First-principles data

rutile GeO₂ by HSE06@PBE => computed E_g^dir 3.456 eV; vs observed: band gap 4.68 eV (rutile, 10 K, optical absorption)
ordered Li₂Si₀.₅Ge₀.₅O₃ [Cm, No. 8], [001] axis strained uniaxially by +1.2% by PBEsol => computed E_g^dir 4.416 eV
Ti3Si3N8 [P-6] by RPBE => computed E_g^dir 2.243 eV
Na₃AsS₄ [P4̄2₁c, No. 114], -1.2% (100) biaxial strain by PBE => computed E_g^dir 1.444 eV